DFT results

| Formula | Space group | System | Functional | Remark | Result | observed |
|---|---|---|---|---|---|---|
| ordered Mg0.25Zn0.75O | Amm2 | - | r²SCAN | - | calculated band-gap energy 1.76 eV | Mg0.25Zn0.75O (alloy, P63mc): band gap = 3.83 eV (film, optical absorption) |
| InGa3AlP2As3 | Cm | - | PBEsol | - | formation enthalpy -0.33 eV/atom | - |
| MnFe2Si | Fm-3m | (110) surface, 5.8 Å film | LDA | - | surface energy per unit area 2.90 J/m^2 | - |
| SeTeW | - | neutral tellurium vacancy (V_Te) in a sheet, 36-atom supercell, referenced to the pure elements | r²SCAN | - | defect formation energy 2.01 eV | - |
| zinc telluride | - | neutral tellurium vacancy (V_Te), 32-atom supercell | PBEsol | - | calculated largest gap near EF 1.554 eV; calculated energy gap between occupied and unoccupied states 1.554 eV | undoped ZnTe (F-43m): band gap = 2.26 eV (bulk) |
| α-trisilicon tetranitride | - | neutral nitrogen vacancy (V_N) (site 3 of 4), 28-atom simulation cell, N-rich chemical potentials | PBE | - | defect formation energy 5.17 eV | - |
| Al4AsP2Sb | Amm2 | - | PBE | doubtful | ε∞ (isotropic average) 9.638; static refractive index n(0) averaged over directions 3.105 | - |
| CaLiP | P31m | - | r²SCAN | - | unit cell dimension a 6.984 Å; c-axis lattice parameter 4.139 Å | - |
| ordered W0.5Mo0.5Te2 | P-6m2 | neutral tellurium vacancy (V_Te) (next to 3 Mo), 24-atom supercell, referenced to the pure elements | rev-vdW-DF2 | - | defect formation energy 2.90 eV | - |
| Al4As3P | Pm-3m | - | GFN1-xTB (tight binding) | - | VRH shear modulus G 37.13 GPa; E_VRH 98.13 GPa; maximum phonon frequency at Γ (simulation cell) 280.6 cm-1; mixing energy relative to AlAs and AlP in the Fm-3m structure -31.45 meV per atom; Voigt-Reuss-Hill Poisson ratio ν_VRH 0.321; longitudinal sound speed in the polycrystalline material 5.565 km s⁻¹ | - |
| Ni2Pd3PtSi3 | Amm2 | - | PET-OMat-S (machine-learned potential) | - | atomic volume 13.6 Å³/atom | - |
| ordered In0.75Ga0.25Sb | Cm | - | PET-OMat-S (machine-learned potential) | - | lowest zone-center optical phonon frequency (negative if imaginary) 24.97 cm-1 | - |
| ordered RuGe0.5Si0.5 | P21 | - | PET-OMat-S (machine-learned potential) | - | compression modulus 179 GPa | - |
| Au7CsRb3Sn2 | R3m | - | r²SCAN | - | formation enthalpy -0.40 eV/atom | - |
| AlMo2N6W3 | Cm | - | PET-OMat-S (machine-learned potential) | - | compression modulus 329 GPa | - |
| R8 elemental silicon | R-3 | substitutional germanium (Ge_Si) (site 2 of 2), on 1 of 32 sublattice sites | PBE | - | unit cell dimension a 9.482 Å; c-axis lattice parameter 5.670 Å; mean distance between the dopant and its 4 nearest neighbours 2.453 Å; relative change in mean atomic volume 0.535 % | - |
| layered hexagonal aluminium nitride | - | (11-20) facet, thickness t = 9.9 Å | PBE | - | calculated smallest direct gap 2.154 eV | AlN (F-43m): smallest direct gap = 5.93 eV (film, spectroscopic ellipsometry) |
| CdHg2Te3 | - | slab cut parallel to the (010) plane, thickness ≈ 14 Å, indexed as {110} in the underlying cubic cell, Se substituted for the outermost Te | r²SCAN | - | CBM depth below vacuum 4.76 eV | - |
| ditantalum carbide | - | slab cut parallel to the (10-10) plane, approximately 8 Å thick | PBE | - | E_vac − EF 3.73 eV | - |
| CN2NbW2 | P3m1 | neutral carbon antisite on the nitrogen site (C_N) (next to 3 Nb and 3 W), 24-atom supercell, referenced to the pure elements | PET-OMat-S (machine-learned potential) | - | defect formation energy 0.53 eV | - |
| FH4N | P63mc | (10-10) facet, thickness t = 3.8 Å | HSEsol | - | calculated smallest direct gap 7.417 eV | - |
| Co3NiSi2 | P21/m | - | revPBE | - | DOS within ~0.4 eV of EF 0.860 states/eV per atom | - |
| CaCdSb2Zn | P3m1 | (11-20) facet, thickness t = 4.5 Å | PBEsol | - | CBM depth below vacuum 3.37 eV | - |
| BiSbO4 | Cmmm | neutral O vacancy (2-fold site), 24-atom cell, from the pure elements | PBEsol | - | defect formation energy 2.61 eV | - |
| ordered GaSe0.5S0.5 | R3m | two-dimensional structure, 2L | RPBE+D3(BJ) | - | calculated smallest direct gap 1.747 eV | - |
| nickel | - | (0 0 1) facet, thickness t = 15.8 Å | r²SCAN | - | E_vac − EF 4.95 eV | work function = 5.22 eV ((001) face) |
| HfTiN2 | P-6m2 | Sn substituting for Ti, 1 in 9 | PBEsol | - | substitution energy 6.82 eV | - |
| hafnium(IV) sulfide | - | iodine on the sulfur site (I_S) in a sheet, on 1 of 24 sublattice sites | PBE | doubtful | E_vac − EF 5.04 eV | - |
| Al6As3PSb2 | P1 | sulfur on the arsenic site (S_As) (site 3 of 3), on 1 of 6 sublattice sites | PBEsol | doubtful | M_tot per cell 0.002 Bohr magnetons; maximum local spin moment 0.001 Bohr magnetons | - |
| Al2GaN6Sc3 | R3 | neutral gallium antisite on the scandium site (Ga_Sc), 24-atom supercell, referenced to the pure elements | SevenNet-l3i5+D3(BJ) (machine-learned potential) | - | defect formation energy 2.15 eV | - |
| BeF6Pd | R-3 | (11-20) facet, thickness t = 4.8 Å | SevenNet-0 (machine-learned potential) | - | surface energy per unit area 0.14 J/m^2 | - |
| CsCl-type RuSi | Pm-3m | (110) surface, 10.3 Å film | PBE | - | E_vac − EF 5.06 eV | - |